With hybrid DFT (HSE06), we obtain for Ti3ZnCo2 (space group P4/mmm, no. 123) a cell volume per atom of 13.6 A^3/atom.
Calculations on PtNiCuAl3 (space group P3m1) (-2.4% uniaxial strain along [1-100]) with hybrid DFT (HSE06) yield a cell volume per atom of 13.0 A^3/atom.
With r2SCAN+D3(BJ), we obtain for Li2Ga2S3Se (space group R3m, no. 160) a cell volume per atom of 20.1 A^3/atom.
Calculations on Pd3Zn (space group Pm-3m) (-0.75% biaxial strain in the (001) plane) with DFT-LDA yield a cell volume per atom of 13.8 A^3/atom.
With MEAM (force field), we obtain for CoNi5 (space group P4/mmm) (+0.8% uniaxial strain along [110]) a cell volume per atom of 11.0 A^3/atom.
With DFT (r2SCAN), we obtain for D022 VNi3 (space group I4/mmm, no. 139) ([001] axis strained uniaxially by +0.8%) a cell volume per atom of 10.9 A^3/atom. Experimentally, unstrained VNi3 (I4/mmm) has a volume of 11.31 Å³/atom (diffraction).
With DFT (r2SCAN), we obtain for TaNb2TiN4 (space group P3m1, no. 156) a cell volume per atom of 10.6 A^3/atom.
With DFT (r2SCAN), we obtain for Al2Zr2Zn (space group I4/mmm, no. 139) a cell volume per atom of 18.1 A^3/atom.